Ge2SbGaTe5 (space group P3m1), +2% biaxial strain in the (0001) plane
functional: rev-vdW-DF2
perpendicular strain ε⊥ along the (0001) normal: -2.404 %

SiO2 (space group P6222)
functional: SevenNet-l3i5 (machine-learned potential)
average volume per atom: 14.0 Å³ per atom
lab value: volume 13.23 Å³/atom (diffraction)

Fe2PdPt (space group #139)
functional: EAM (force field)
elastic stiffness coefficient c44: 91.55 GPa
Hill-averaged Poisson ratio: 0.369
longitudinal sound velocity vl (polycrystalline): 4.516 km s⁻¹
transverse wave speed cT in a polycrystalline solid: 2.055 km s⁻¹
Debye temperature from elastic wave velocities: 293.4 K

ordered Ga0.5Al0.5N (space group #156)
functional: PET-OMat-S (machine-learned potential)
average volume per atom: 11.2 Å³ per atom